Computed values

According to PBEsol, Sn2MgO5 (Cmcm) (under uniaxial strain of +2% in the [010] direction) (remark: doubtful) has a harmonic average of the effective mass of holes over crystal directions of 1.386 m_e.

At the PBE level, Ti5CN4 (Immm) (under uniaxial strain of -1.6% in the [001] direction) shows a longest N bond length in the first coordination shell of 2.142 angstrom and an avg. transverse strain εT of 0.361 %.

At the PW91 level, ZrNiLi2O4 (C2/m) (under uniaxial strain of -2.4% in the [010] direction) shows a harmonic average of the effective mass of holes over crystal directions of 1.412 m_e, a largest atomic spin magnetic moment of 1.527 μ_B, a strain energy per atom of 4.974 meV per atom and a uniaxial stress σ (positive in tension) of -6.796 GPa.

At the LDA level, tyrrellite (Co2CuSe4) shows a density ρ of 7.114 g/cm³, a mean NN distance of 2.321 angstrom, a cell length a of 9.756 angstrom and a mean distance between the cobalt site and the 6 closest atoms of 2.325 angstrom.

According to PBEsol, 312 MAX phase Ti3C2Ge has a density ρ of 5.543 g/cm³, a mean NN distance of 2.200 angstrom, a cell length a of 3.064 angstrom, a cell parameter along the c axis of 17.70 angstrom and a mean distance between the germanium site and the 6 closest atoms of 2.729 angstrom. Experimentally, it has a density of 5.55 g/cm³ (theoretical density from lattice parameters) and a = 3.09, c = 17.76 Å.

At the PBE level, Ti2MoHfO8 (P422) shows a net spin moment of 0.17 Bohr magnetons per atom.

At the PBEsol level, Al4NPAs2 (R3m) shows a cell length a of 3.754 angstrom, a cell parameter along the c axis of 37.14 angstrom, a density ρ of 3.327 g/cm³ and a mean NN distance of 2.225 angstrom.

At the PBEsol level, PtTi2Ba4O10 (Cmce) (under uniaxial strain of +3% in the [010] direction) shows a uniaxial stress σ (positive in tension) of 3.161 GPa.

According to LDA, GaInSSe (P3m1) (remark: without LO-TO splitting) has a highest-frequency Γ mode without LO–TO splitting of 315 cm-1.

According to TASK, SnGeSSe3 (P3m1) has an effective mass of electrons of 0.40 m_e.

At the PBEsol level, Ru5Ir (P-6m2) shows a volume of 13.4 Å^3/atom.

At the rVV10 level, Sn2SeTe3 (P3m1) shows a ΔHf of -0.05 eV/atom.

At the PBE level, TiSi2 (Fm-3m) shows a volume of 17.7 Å^3/atom. When TiSi2 (Fddd) is measured, the volume is 14.14 Å³/atom (diffraction).

At the PET-OMAD-S (machine-learned potential) level, ZnAgIn2 (Fm-3m) shows a ΔHf of 0.10 eV/atom.

According to r2SCAN, Sn2GeSi2 (Imm2) (under uniaxial strain of +2.4% in the [100] direction) has a longest Sn bond length in the first coordination shell of 2.771 angstrom and an avg. transverse strain εT of -0.491 %.

At the AM05 level, WC-type NbN shows a N(E) within ~0.2 eV of EF of 0.119 states/eV per atom, an isotropically averaged Drude plasma energy of 1.652 eV, a basal-plane Drude plasma energy ħω_p of 1.753 eV, a directionally averaged resistivity–mean free path product of 57.90 10⁻¹⁶ Ω m², a bulk resistivity × MFP, basal plane of 51.92 10⁻¹⁶ Ω m² and a ρλ product along [001] of 75.25 10⁻¹⁶ Ω m². Measurements on NbN (Fm-3m) find a plasma energy of 7.17 eV (film, 295 K, Drude-Lorentz fit to published optical spectra) and a plasma energy of 10.6 eV (film, ellipsometry).

At the PBE level, Al2CuNi (P4/mmm) shows a N(E) within ~0.2 eV of EF of 0.238 states/eV per atom and a ⟨vF⟩ of 8.943 10⁵ m/s.

According to PBE, B3 ZnO ((111) in-plane biaxial strain of -1.5%) has a volume of 12.0 Å^3/atom. In the lab, unstrained ZnO (P63mc) shows a volume of 11.90 Å³/atom (293 K, diffraction).

According to PBE+D3, Al3PAs2 (Imm2) (-1.5% uniaxial strain along [010], other dimensions held) has a computed direct band gap of 1.645 eV.

According to SevenNet-l3i5 (machine-learned potential), LuAlTa2O8 (P2) has a volume of 11.5 Å^3/atom.

According to GFN1-xTB (tight binding), MoNbS4 (P-6m2) (under uniaxial strain of +1.5% in the [11-20] direction) has a volume of 17.2 Å^3/atom.

At the LDA level, Sn3SiC4 (P-43m) shows a lowest optical-branch frequency at the BZ center (negative for an imaginary mode) of 142.3 cm-1, a mean electronic dielectric constant ε∞ of 8.998, a direction-averaged n(0) of 3.000 and a signed birefringence (nε − nω) of 0.000.

According to r2SCAN, SnCdCu2O4 (P-3m1) has a net spin moment of 0.07 Bohr magnetons per atom.

At the LDA level, Ge6Si5C (P3m1) shows a volume of 19.5 Å^3/atom.